First-principles data

Within AM05, the (010) surface of monoclinic TaNbO$_{5}$ (No. 8) (slab thickness = 7.7 Å) is found to have an IP of 6.2 eV.

The (11-20) surface of trigonal Ga$_{2}$NP (No. 156) (slab thickness = 5.3 Å) was studied in PBE, where its IP equals 5.4 eV.

The (110) surface of tetragonal AgGaS$_{2}$ (slab thickness = 4.1 Å) was studied in HSE06+D3(BJ)-ATM, where its IP equals 7.0 eV.

The (11-20) surface of rhombohedral ZnSnCTe (No. 160) (slab thickness = 3.8 Å) was studied in WC, where its IP equals 5.1 eV.

Within PBEsol, the (001) surface of monoclinic GeSiO$_{4}$ (No. 14) (slab thickness = 9.4 Å) is found to have an IP of 7.1 eV.

A 2D sheet of rhombohedral BiSbSe$_{3}$ (No. 160) (1 monolayer) was studied in PBE+D3 (remark: doubtful), where its IP equals 5.6 eV.

Within PBE, the (10-10) surface of trigonal Tl$_{4}$V$_{2}$O$_{7}$ (No. 164) (slab thickness = 5.3 Å) is found to have an IP of 5.8 eV.

Within HSE06@PBE, a 2D sheet of monoclinic Sn$_{2}$SSe$_{3}$ (No. 6) (1 monolayer) (remark: doubtful) is found to have an IP of 6.6 eV.

Within PBE+D3, the (100) surface of tetragonal AlNO$_{4}$ (No. 82) (slab thickness = 4.6 Å) is found to have an IP of 7.6 eV.

Within PBEsol+D3(BJ), the (110) surface of rock salt BaS (slab thickness = 9.1 Å) is found to have an IP of 3.9 eV. In the lab, BaS (cubic, Fm-3m) shows an ionisation energy of 4.9 eV (298 K, photoelectric threshold).

Within PBE, the (100) surface of tetragonal InGa$_{2}$PAs$_{2}$ (No. 119) (slab thickness = 6.1 Å) is found to have an IP of 4.9 eV.

The (001) surface of monoclinic HfZrO$_{4}$ (No. 4) (slab thickness = 5.2 Å) was studied in HSE06@PBE, where its IP equals 5.8 eV.

Within TPSS, a sheet of BN (Fmm2) (1 layer) is found to have an IP of 5.8 eV.

Within HSE06@PBE, a 2D sheet of Zn$_{2}$PCl (remark: doubtful) is found to have an IP of 4.7 eV.

A sheet of InSb3Se3S3 was studied in HSEsol (remark: doubtful), where its IP equals 5.6 eV.

The (11-20) surface of InAlPSb (R3m) (6.4 Å film) was studied in revPBE, where its IP equals 4.9 eV.

The (010) surface of orthorhombic InGaAlAs$_{3}$ (No. 44) (slab thickness = 6.2 Å) was studied in PBE, where its IP equals 5.0 eV.

Within SCAN, the (111) surface of vacancy-ordered double perovskite Rb$_{2}$PdCl$_{6}$ (slab thickness = 5.7 Å) is found to have an IP of 7.1 eV.

Within r2SCAN, the (010) surface of monoclinic SnSi$_{4}$C$_{2}$Ge$_{3}$ (No. 8) (slab thickness = 3.6 Å) is found to have an IP of 5.0 eV.

Within PBEsol+D3, the (110) surface of zinc-blende GaP (F-43m) (5.8 Å film) is found to have an IP of 5.4 eV. Experiment gives it an ionisation energy of 5.95 eV ((110) face).

The (110) surface of CsCl-type CsBr (Pm-3m) (18.0 Å film) was studied in PBEsol, where its IP equals 5.2 eV. Experiment gives CsBr (Pm-3m) an ionisation energy of 7.29 eV (photoelectric threshold).

Within PBE, the (11-20) surface of rhombohedral ZnSiP$_{2}$ (No. 160) (slab thickness = 3.8 Å) is found to have an IP of 5.8 eV.

The (001) surface of rock-salt ZnO (Fm-3m) (10.7 Å film) was studied in PBE+D3(BJ), where its IP equals 5.1 eV. Experimentally, ZnO (P63mc) has an ionisation energy of 7.92 eV.

The (11-20) surface of rhombohedral CdZnSSe (No. 160) (slab thickness = 10.0 Å) was studied in PBEsol, where its IP equals 5.7 eV.